Calculated properties

Formula; Symmetry; Case; Theory; Remark; Computed E_g [eV]; observed
ZnAu; R-3m; 4 + 4 superlattice; DFT-r2SCAN; -; 0.00; ZnAu (CsCl type, Pm-3m): band gap = 0 eV (a metal, no gap)
TiSn2Se6; P-31m; -; mTASK; -; 0.40; -
Hg4STe3; R3m, No. 160; in the Cd4STe3 lattice; HSEsol; -; 0.00; -
Be2MgSe3; Cc, No. 9; -; DFT-r2SCAN; -; 3.18; -
Pb4S2SeTe; P4mm, No. 99; +3% uniaxial deformation along [100]; rev-vdW-DF2; -; 0.19; -
Pd4Pt4Ag; I4/mmm; -; DFT-PBEsol; -; 0.00; -
Hf5Ni3; P4/mmm; -; HSEsol+SOC; -; 0.00; -
RhBaO6I; P312, No. 149; [11-20]–[0001] shear strain: +6.75%; HISS+SOC; -; 4.29; -
Zn2MgS3; I-4m2, No. 119; at 1 GPa; DFT (LDA); -; 2.29; -
InB4N5; Imm2, No. 44; at 4.5 GPa; SCAN+rVV10; -; 2.22; -
V2O5; P-1, No. 2; at 3 GPa; HISS; -; 4.19; V2O5 (orthorhombic layered (Pmmn)) at ambient pressure: optical gap = 2.3 eV (single crystal, 300 K, transmission EELS)
chalcopyrite InAgSe2; I-42d, No. 122; -3% uniaxial deformation along [110]; DFT-HSE06; -; 0.98; unstrained InAgSe2 (I-42d): band gap = 1.2 eV (powder, optical band gap)
Sn2ZrS6; R-3, No. 148; in the ZrSn2Se6 lattice; sX-LDA; -; 0.94; -
KHBr2; R-3m, No. 166; -3.6% uniaxial deformation along [1-100]; TPSSh; -; 5.52; -
InSc3Cd2O8; R-3m, No. 166; (0001) plane strained biaxially by -1.2%; revM11; -; 9.63; -
ZrPt2SSe5; P3m1; +1.5% uniaxial strain along [0001]; HISS+SOC; doubtful; 0.26; -